Relaxed structures from a DFT study of interstitial Ni in HfO2 (Pca21)

They can include metastable forms and reference structures, such as a clean host or a free molecule. Learned potentials proposed many of the starting structures, and made any amorphous part.

A periodic cell (Hf32NiO64), relaxed in r2SCAN with forces of up to 0.19 eV/Å left:
97
Lattice="10.4923 0 0 5.2462 -10.0601 0 5.2462 0 -10.1175" pbc="T T T"
Hf 13.279 -6.232 -10.107
O 14.505 -9.878 -8.875
O 19.72 -9.919 -8.944
O 11.926 -5.176 -8.859
O 17.156 -5.234 -8.863
O 14.538 -4.852 -8.86
O 9.276 -4.827 -8.874
O 6.647 -0.181 -8.878
O 11.849 -0.231 -8.881
O 11.307 -7.745 -8.471
O 16.418 -7.893 -8.343
O 8.579 -7.203 -8.294
O 13.836 -7.216 -8.301
O 5.966 -2.865 -8.326
O 11.193 -2.871 -8.3
O 8.569 -2.173 -8.315
O 13.831 -2.18 -8.328
Hf 12.926 -8.908 -7.57
Hf 18.063 -8.909 -7.615
Hf 15.564 -6.202 -7.593
Hf 10.345 -6.073 -7.576
Hf 7.689 -3.86 -7.595
Hf 12.968 -3.838 -7.59
Hf 5.095 -1.176 -7.595
Hf 10.306 -1.185 -7.606
Ni 10.059 -8.562 -7.388
O 9.085 -9.88 -6.373
O 14.352 -9.869 -6.343
O 6.468 -5.232 -6.338
O 11.732 -5.208 -6.318
O 9.1 -4.817 -6.339
O 14.34 -4.844 -6.333
O 6.551 -0.327 -6.277
O 11.7 -0.203 -6.341
O 7.163 -7.903 -5.799
O 12.467 -7.909 -5.759
O 15.056 -7.197 -5.777
O 7.189 -2.91 -5.762
O 12.423 -2.857 -5.775
O 4.547 -2.188 -5.796
O 9.802 -2.175 -5.781
O 9.815 -7.131 -5.683
Hf 15.907 -8.898 -5.063
Hf 8.052 -6.215 -5.066
Hf 13.312 -6.202 -5.054
Hf 5.434 -3.867 -5.064
Hf 8.063 -1.198 -5.064
Hf 13.306 -1.187 -5.061
Hf 10.747 -8.902 -5.029
Hf 10.678 -3.852 -5.047
O 9.307 -9.891 -3.823
O 14.545 -9.894 -3.816
O 6.666 -5.234 -3.797
O 11.919 -5.224 -3.799
O 14.543 -4.854 -3.802
O 9.285 -4.837 -3.799
O 6.692 -0.188 -3.78
O 11.921 -0.201 -3.82
O 5.954 -7.907 -3.261
O 8.574 -7.209 -3.256
O 13.837 -7.211 -3.259
O 5.959 -2.867 -3.258
O 11.209 -2.873 -3.252
O 3.335 -2.185 -3.263
O 11.223 -7.884 -3.228
O 8.584 -2.193 -3.244
Hf 7.71 -8.896 -2.56
Hf 12.961 -8.885 -2.522
Hf 5.087 -6.216 -2.535
Hf 10.315 -6.207 -2.537
Hf 7.702 -3.876 -2.532
Hf 12.956 -3.871 -2.528
Hf 5.085 -1.186 -2.541
Hf 10.324 -1.193 -2.546
O 9.08 -9.887 -1.29
O 14.336 -9.896 -1.308
O 6.45 -5.237 -1.264
O 11.7 -5.232 -1.274
O 3.836 -4.86 -1.274
O 9.069 -4.865 -1.265
O 1.221 -0.214 -1.295
O 6.458 -0.2 -1.279
O 7.17 -7.902 -0.776
O 12.413 -7.912 -0.705
O 4.528 -7.233 -0.748
O 9.779 -7.215 -0.734
O 1.922 -2.873 -0.728
O 7.158 -2.875 -0.732
O 4.54 -2.176 -0.731
O 9.785 -2.192 -0.739
Hf 5.433 -8.917 -0.067
Hf 10.639 -8.909 -0.03
Hf 13.293 -6.222 -0.001
Hf 5.427 -3.855 -0.011
Hf 10.665 -3.87 -0.007
Hf 2.792 -1.182 -0.011
Hf 8.037 -1.183 -0.025

A periodic cell (Hf32NiO64, charge -1, atomic moments summing to 0.9 μB), relaxed in r2SCAN with forces of up to 0.28 eV/Å left:
97
Lattice="10.4923 0 0 5.2462 -10.0601 0 5.2462 0 -10.1175" pbc="T T T"
Hf 13.242 -6.271 -10.063
Hf 15.907 -3.868 -10.106
O 14.51 -9.894 -8.895
O 19.713 -9.867 -8.936
O 17.156 -5.232 -8.861
O 11.943 -5.116 -8.854
O 14.543 -4.854 -8.85
O 9.279 -4.825 -8.879
O 6.645 -0.188 -8.901
O 11.861 -0.22 -8.879
O 11.336 -7.622 -8.668
O 16.42 -7.899 -8.331
O 8.574 -7.19 -8.296
O 13.82 -7.215 -8.264
O 5.967 -2.858 -8.313
O 11.199 -2.845 -8.297
O 8.568 -2.178 -8.316
O 13.844 -2.16 -8.33
Hf 18.093 -8.912 -7.611
Hf 15.558 -6.212 -7.589
Hf 10.357 -6.074 -7.585
Hf 7.684 -3.853 -7.592
Hf 12.985 -3.819 -7.587
Hf 10.293 -1.163 -7.609
Hf 5.114 -1.121 -7.58
Hf 12.815 -8.895 -7.508
Ni 10.16 -8.513 -7.433
O 9.041 -9.92 -6.365
O 14.348 -9.868 -6.345
O 6.474 -5.246 -6.34
O 11.743 -5.222 -6.316
O 9.113 -4.814 -6.342
O 14.348 -4.837 -6.328
O 11.693 -0.208 -6.346
O 6.59 -0.426 -6.232
O 7.164 -7.91 -5.796
O 15.066 -7.185 -5.766
O 12.42 -2.873 -5.771
O 4.549 -2.2 -5.786
O 9.81 -2.181 -5.778
O 12.5 -7.918 -5.684
O 9.796 -7.148 -5.73
O 7.212 -2.948 -5.737
Hf 10.752 -8.923 -5.07
Hf 15.895 -8.904 -5.08
Hf 8.057 -6.218 -5.075
Hf 5.443 -3.868 -5.064
Hf 13.298 -1.201 -5.062
Hf 13.318 -6.194 -5.044
Hf 10.677 -3.865 -5.047
Hf 8.08 -1.21 -5.049
O 9.3 -9.901 -3.836
O 14.542 -9.896 -3.813
O 6.67 -5.244 -3.79
O 11.917 -5.225 -3.791
O 14.546 -4.851 -3.798
O 9.288 -4.846 -3.791
O 6.69 -0.197 -3.766
O 11.906 -0.213 -3.833
O 5.949 -7.912 -3.28
O 8.581 -7.219 -3.278
O 11.207 -2.874 -3.252
O 11.208 -7.884 -3.219
O 13.831 -7.203 -3.249
O 5.956 -2.875 -3.248
O 3.333 -2.19 -3.249
O 8.587 -2.208 -3.226
Hf 7.713 -8.908 -2.593
Hf 12.944 -8.877 -2.526
Hf 5.086 -6.223 -2.539
Hf 10.303 -6.219 -2.519
Hf 7.7 -3.89 -2.518
Hf 12.95 -3.87 -2.519
Hf 5.088 -1.18 -2.547
Hf 10.32 -1.195 -2.544
O 9.08 -9.883 -1.305
O 14.326 -9.901 -1.313
O 11.688 -5.229 -1.266
O 3.829 -4.857 -1.273
O 1.226 -0.22 -1.31
O 6.452 -0.198 -1.27
O 6.429 -5.237 -1.249
O 9.044 -4.88 -1.248
O 7.18 -7.902 -0.85
O 4.503 -7.243 -0.783
O 12.405 -7.907 -0.703
O 9.769 -7.215 -0.709
O 1.922 -2.873 -0.721
O 7.159 -2.864 -0.732
O 4.543 -2.171 -0.735
O 9.79 -2.191 -0.731
Hf 5.445 -8.901 -0.086
Hf 10.632 -8.913 -0.02
Hf 13.291 -6.219 -0.005
Hf 5.428 -3.841 -0.004
Hf 2.795 -1.17 -0.014
Hf 8.041 -1.175 -0.02

A periodic cell (Hf32NiO64, charge +3, atomic moments summing to 0.9 μB), relaxed in r2SCAN with forces of up to 0.50 eV/Å left:
97
Lattice="10.4923 0 0 5.2462 -10.0601 0 5.2462 0 -10.1175" pbc="T T T"
O 17.164 -5.264 -8.861
O 11.916 -5.188 -8.883
O 9.258 -4.817 -8.898
O 14.526 -4.821 -8.877
O 11.872 -0.229 -8.881
O 6.688 -0.135 -8.86
O 14.542 -9.882 -8.849
O 19.9 -9.751 -8.76
O 16.35 -7.865 -8.362
O 11.185 -7.776 -8.359
O 13.777 -7.19 -8.326
O 5.97 -2.903 -8.349
O 11.2 -2.88 -8.328
O 8.556 -2.181 -8.313
O 13.835 -2.115 -8.321
O 8.588 -7.25 -8.208
Hf 13.029 -8.9 -7.559
Hf 17.849 -8.891 -7.577
Hf 15.533 -6.158 -7.589
Hf 10.384 -5.959 -7.635
Hf 7.693 -3.878 -7.601
Hf 12.968 -3.82 -7.597
Hf 5.137 -1.298 -7.575
Hf 10.286 -1.228 -7.593
Ni 9.852 -8.572 -7.409
O 9.013 -9.812 -6.356
O 14.294 -9.906 -6.297
O 6.449 -5.209 -6.342
O 11.722 -5.177 -6.33
O 9.094 -4.887 -6.343
O 14.326 -4.829 -6.337
O 11.619 -0.176 -6.319
O 6.395 -0.144 -6.326
O 9.902 -7.345 -5.99
O 7.108 -7.875 -5.785
O 12.449 -7.902 -5.756
O 15.031 -7.211 -5.808
O 7.14 -2.842 -5.824
O 12.41 -2.829 -5.801
O 4.538 -2.16 -5.802
O 9.774 -2.208 -5.789
Hf 8.008 -6.205 -5.078
Hf 5.415 -3.863 -5.061
Hf 15.863 -8.88 -4.996
Hf 13.315 -6.215 -5.05
Hf 10.685 -3.841 -5.028
Hf 8.058 -1.219 -5.035
Hf 13.28 -1.194 -5.032
Hf 10.779 -8.909 -4.87
O 9.327 -9.927 -3.798
O 6.681 -5.246 -3.831
O 11.92 -5.234 -3.805
O 9.289 -4.874 -3.831
O 14.553 -4.864 -3.805
O 6.721 -0.197 -3.771
O 11.937 -0.189 -3.808
O 14.558 -9.906 -3.745
O 8.666 -7.272 -3.394
O 13.865 -7.233 -3.262
O 5.979 -2.879 -3.273
O 11.223 -2.877 -3.252
O 3.347 -2.204 -3.282
O 8.609 -2.211 -3.261
O 5.987 -7.901 -3.226
O 11.271 -7.888 -3.188
Hf 7.744 -8.901 -2.563
Hf 7.72 -3.889 -2.562
Hf 13.011 -8.899 -2.471
Hf 5.092 -6.215 -2.531
Hf 10.337 -6.192 -2.538
Hf 12.974 -3.879 -2.537
Hf 5.096 -1.22 -2.518
Hf 10.346 -1.218 -2.515
O 9.092 -9.887 -1.276
O 11.742 -5.256 -1.278
O 6.483 -5.224 -1.29
O 3.855 -4.862 -1.284
O 9.111 -4.849 -1.3
O 1.252 -0.218 -1.298
O 6.473 -0.208 -1.279
O 14.361 -9.898 -1.197
O 7.181 -7.884 -0.758
O 9.771 -7.216 -0.774
O 7.167 -2.861 -0.758
O 12.422 -7.923 -0.675
O 4.534 -7.22 -0.729
O 1.927 -2.875 -0.736
O 4.542 -2.181 -0.733
O 9.793 -2.188 -0.707
Hf 5.487 -8.903 -0.123
Hf 10.626 -8.916 -0.062
Hf 8.061 -6.198 -0.023
Hf 13.284 -6.214 -0.037
Hf 5.425 -3.856 -0.049
Hf 10.689 -3.887 -0.04
Hf 2.796 -1.184 -0.002
Hf 8.016 -1.234 -0.023

A periodic cell (Hf32NiO64, charge +2), relaxed in HSE06 with forces of up to 0.14 eV/Å left:
97
Lattice="10.4923 0 0 5.2462 -10.0601 0 5.2462 0 -10.1175" pbc="T T T"
Hf 10.596 -8.891 -10.094
Hf 7.996 -1.283 -10.093
Ni 13.688 -8.626 -9.9
O 14.602 -9.863 -8.868
O 11.887 -5.193 -8.865
O 17.145 -5.218 -8.872
O 14.508 -4.88 -8.864
O 9.275 -4.834 -8.864
O 19.789 -9.893 -8.833
O 6.686 -0.185 -8.829
O 11.97 -0.175 -8.85
O 13.728 -7.329 -8.481
O 11.158 -7.914 -8.279
O 16.492 -7.882 -8.315
O 8.575 -7.206 -8.331
O 5.966 -2.865 -8.332
O 11.202 -2.843 -8.329
O 8.576 -2.18 -8.316
O 13.834 -2.198 -8.314
Hf 10.3 -6.217 -7.585
Hf 15.585 -6.214 -7.611
Hf 7.697 -3.876 -7.587
Hf 12.928 -3.848 -7.57
Hf 5.072 -1.204 -7.58
Hf 10.329 -1.185 -7.578
Hf 18.231 -8.887 -7.544
Hf 12.849 -8.906 -7.415
O 6.438 -5.252 -6.356
O 14.325 -4.87 -6.352
O 9.063 -9.903 -6.287
O 14.295 -9.921 -6.315
O 11.697 -5.236 -6.336
O 9.067 -4.865 -6.331
O 6.412 -0.202 -6.287
O 11.684 -0.195 -6.334
O 14.954 -7.263 -5.898
O 7.134 -7.909 -5.759
O 9.752 -7.227 -5.789
O 7.146 -2.892 -5.787
O 12.39 -2.884 -5.78
O 4.516 -2.2 -5.789
O 9.772 -2.197 -5.798
O 12.349 -7.893 -5.717
Hf 15.873 -8.903 -5.084
Hf 8.027 -6.219 -5.059
Hf 13.273 -6.19 -5.06
Hf 5.396 -3.882 -5.086
Hf 10.634 -3.879 -5.06
Hf 10.602 -8.902 -5.005
Hf 8.023 -1.22 -5.042
Hf 13.266 -1.215 -5.049
O 14.512 -9.884 -3.799
O 6.626 -5.226 -3.818
O 11.87 -5.247 -3.809
O 9.251 -4.858 -3.805
O 14.498 -4.848 -3.822
O 6.638 -0.209 -3.798
O 11.865 -0.218 -3.818
O 9.246 -9.893 -3.742
O 5.933 -7.892 -3.286
O 8.576 -7.217 -3.258
O 13.834 -7.21 -3.288
O 5.943 -2.859 -3.277
O 11.188 -2.876 -3.259
O 11.189 -7.923 -3.211
O 3.321 -2.181 -3.238
O 8.575 -2.172 -3.249
Hf 7.643 -8.905 -2.623
Hf 12.975 -8.915 -2.577
Hf 7.69 -3.854 -2.573
Hf 12.925 -3.887 -2.564
Hf 5.066 -6.202 -2.547
Hf 10.324 -6.225 -2.532
Hf 5.086 -1.216 -2.534
Hf 10.325 -1.181 -2.521
O 14.32 -9.876 -1.259
O 6.467 -5.192 -1.296
O 11.721 -5.238 -1.281
O 3.855 -4.82 -1.286
O 9.109 -4.789 -1.298
O 6.482 -0.211 -1.285
O 1.186 -0.144 -1.262
O 8.972 -9.79 -1.188
O 12.501 -7.877 -0.759
O 7.143 -7.783 -0.785
O 1.902 -2.894 -0.751
O 4.573 -7.181 -0.729
O 9.821 -7.18 -0.684
O 7.157 -2.869 -0.741
O 9.81 -2.165 -0.708
O 4.53 -2.137 -0.725
Hf 8.008 -6.013 -0.051
Hf 10.924 -8.862 -0.003
Hf 13.315 -6.163 -0.006
Hf 10.667 -3.874 -0.01
Hf 5.405 -3.836 -0.01
Hf 8.063 -1.211 -0.001

A periodic cell (Hf32NiO64), relaxed in DD-RSH-CAM with forces of up to 0.11 eV/Å left:
97
Lattice="10.4923 0 0 5.2462 -10.0601 0 5.2462 0 -10.1175" pbc="T T T"
Hf 13.27 -6.241 -10.092
Hf 18.536 -6.225 -10.114
O 14.512 -9.897 -8.878
O 19.751 -9.882 -8.923
O 11.924 -5.156 -8.853
O 17.157 -5.23 -8.861
O 14.535 -4.854 -8.856
O 9.283 -4.843 -8.869
O 6.649 -0.166 -8.883
O 11.862 -0.21 -8.874
O 11.294 -7.695 -8.545
O 16.412 -7.887 -8.339
O 8.592 -7.211 -8.272
O 13.829 -7.219 -8.301
O 5.973 -2.87 -8.335
O 11.202 -2.855 -8.312
O 8.574 -2.185 -8.326
O 13.841 -2.169 -8.333
Hf 18.039 -8.892 -7.598
Hf 15.554 -6.199 -7.582
Hf 10.346 -6.077 -7.578
Hf 7.691 -3.862 -7.585
Hf 12.968 -3.83 -7.585
Hf 5.108 -1.204 -7.583
Hf 10.298 -1.181 -7.596
Hf 12.9 -8.9 -7.54
Ni 10.097 -8.665 -7.467
O 9.053 -9.89 -6.366
O 14.344 -9.876 -6.336
O 6.467 -5.23 -6.338
O 11.729 -5.197 -6.324
O 9.101 -4.822 -6.34
O 14.338 -4.847 -6.329
O 6.559 -0.367 -6.252
O 11.683 -0.186 -6.341
O 7.147 -7.896 -5.797
O 15.049 -7.191 -5.78
O 7.188 -2.922 -5.764
O 12.41 -2.851 -5.788
O 4.542 -2.197 -5.802
O 9.793 -2.181 -5.788
O 12.474 -7.909 -5.742
O 9.82 -7.127 -5.71
Hf 15.887 -8.895 -5.053
Hf 8.059 -6.218 -5.066
Hf 5.439 -3.869 -5.056
Hf 8.062 -1.205 -5.05
Hf 13.299 -1.188 -5.06
Hf 10.743 -8.898 -5.03
Hf 13.309 -6.201 -5.043
Hf 10.673 -3.854 -5.042
O 9.301 -9.898 -3.821
O 14.539 -9.903 -3.805
O 6.666 -5.23 -3.794
O 11.918 -5.214 -3.798
O 14.543 -4.858 -3.795
O 9.284 -4.846 -3.796
O 6.686 -0.179 -3.77
O 11.914 -0.196 -3.827
O 5.957 -7.909 -3.262
O 8.588 -7.216 -3.274
O 13.844 -7.213 -3.265
O 5.968 -2.864 -3.262
O 11.22 -2.869 -3.262
O 3.344 -2.189 -3.271
O 11.232 -7.873 -3.228
O 8.594 -2.203 -3.241
Hf 7.72 -8.901 -2.571
Hf 12.958 -8.88 -2.515
Hf 5.09 -6.218 -2.531
Hf 10.315 -6.21 -2.53
Hf 7.706 -3.879 -2.524
Hf 12.96 -3.866 -2.52
Hf 5.092 -1.183 -2.537
Hf 10.326 -1.202 -2.542
O 9.086 -9.889 -1.291
O 14.343 -9.901 -1.3
O 6.449 -5.224 -1.257
O 11.704 -5.228 -1.273
O 3.837 -4.865 -1.267
O 9.068 -4.872 -1.258
O 1.233 -0.21 -1.307
O 6.461 -0.189 -1.27
O 7.168 -7.897 -0.806
O 4.51 -7.237 -0.77
O 12.407 -7.909 -0.7
O 9.772 -7.216 -0.734
O 1.915 -2.868 -0.733
O 7.157 -2.86 -0.736
O 4.534 -2.179 -0.743
O 9.784 -2.191 -0.738
Hf 5.444 -8.908 -0.102
Hf 10.63 -8.908 -0.024
Hf 10.664 -3.875 -0.008
Hf 5.429 -3.843 -0.005
Hf 2.794 -1.18 -0.004
Hf 8.044 -1.181 -0.013

A periodic cell (Hf32NiO64), relaxed in HSE06:
97
Lattice="10.4923 0 0 5.2462 -10.0601 0 5.2462 0 -10.1175" pbc="T T T"
Hf 13.277 -6.231 -10.108
O 14.5 -9.88 -8.877
O 19.721 -9.91 -8.945
O 11.917 -5.183 -8.855
O 17.147 -5.237 -8.864
O 9.274 -4.838 -8.865
O 14.528 -4.849 -8.859
O 6.644 -0.187 -8.889
O 11.848 -0.227 -8.883
O 11.304 -7.747 -8.475
O 16.414 -7.898 -8.336
O 8.574 -7.191 -8.275
O 13.833 -7.213 -8.299
O 5.966 -2.878 -8.325
O 11.193 -2.873 -8.302
O 8.568 -2.174 -8.316
O 13.831 -2.172 -8.325
Hf 12.925 -8.911 -7.571
Hf 18.064 -8.902 -7.614
Hf 15.563 -6.199 -7.592
Hf 10.34 -6.1 -7.559
Hf 7.695 -3.867 -7.596
Hf 12.966 -3.842 -7.592
Hf 5.103 -1.197 -7.596
Hf 10.308 -1.184 -7.605
Ni 10.089 -8.646 -7.457
O 9.099 -9.86 -6.375
O 14.359 -9.865 -6.345
O 6.475 -5.235 -6.337
O 11.741 -5.208 -6.319
O 9.107 -4.809 -6.335
O 14.348 -4.838 -6.331
O 6.56 -0.333 -6.285
O 11.708 -0.202 -6.344
O 7.169 -7.908 -5.791
O 12.47 -7.912 -5.757
O 15.058 -7.187 -5.771
O 7.19 -2.916 -5.76
O 12.42 -2.859 -5.775
O 4.548 -2.18 -5.793
O 9.804 -2.167 -5.777
O 9.831 -7.087 -5.64
Hf 10.735 -8.887 -5.052
Hf 15.902 -8.896 -5.064
Hf 8.049 -6.208 -5.06
Hf 13.309 -6.197 -5.053
Hf 5.433 -3.868 -5.063
Hf 8.061 -1.196 -5.062
Hf 13.302 -1.18 -5.067
Hf 10.673 -3.856 -5.047
O 9.292 -9.882 -3.828
O 14.531 -9.889 -3.818
O 6.651 -5.234 -3.793
O 11.909 -5.222 -3.798
O 9.27 -4.827 -3.791
O 14.531 -4.848 -3.798
O 6.676 -0.188 -3.785
O 11.907 -0.203 -3.825
O 5.948 -7.915 -3.254
O 13.832 -7.204 -3.256
O 5.956 -2.869 -3.257
O 3.331 -2.175 -3.265
O 11.219 -7.889 -3.226
O 8.564 -7.195 -3.242
O 11.207 -2.878 -3.248
O 8.577 -2.184 -3.235
Hf 7.713 -8.898 -2.567
Hf 10.322 -1.193 -2.553
Hf 12.957 -8.887 -2.529
Hf 5.086 -6.215 -2.533
Hf 10.316 -6.207 -2.542
Hf 7.701 -3.875 -2.529
Hf 12.958 -3.87 -2.53
Hf 5.087 -1.179 -2.549
O 9.091 -9.882 -1.294
O 14.347 -9.893 -1.311
O 6.458 -5.239 -1.26
O 11.71 -5.238 -1.275
O 3.843 -4.859 -1.269
O 9.079 -4.861 -1.263
O 1.234 -0.219 -1.303
O 6.467 -0.202 -1.281
O 7.173 -7.909 -0.775
O 12.416 -7.919 -0.7
O 4.528 -7.228 -0.744
O 9.783 -7.206 -0.727
O 1.924 -2.882 -0.725
O 7.161 -2.881 -0.724
O 4.543 -2.174 -0.734
O 9.791 -2.184 -0.735
Hf 5.435 -8.921 -0.085
Hf 10.638 -8.909 -0.032
Hf 13.29 -6.222 -0.001
Hf 5.424 -3.859 -0.009
Hf 10.663 -3.876 -0.013
Hf 2.797 -1.185 -0.018
Hf 8.037 -1.184 -0.028
